{"formula": "orthorhombic IrTeI", "sg": "Pnma", "xc": "r²SCAN+D4", "mean atomic volume [Å³/atom]": 27}
{"formula": "calcite-type iron borate", "sg": "R-3c", "lab value": "volume = 8.95 Å³/atom (diffraction)", "xc": "PBE+U", "mean atomic volume [Å³/atom]": 9}
{"formula": "RbNaBeF4", "sg": "P3", "xc": "r2SCAN", "mean atomic volume [Å³/atom]": 14}
{"formula": "monoclinic Sb2SeS2", "sg": "Cm", "xc": "r²SCAN+rVV10", "mean atomic volume [Å³/atom]": 29}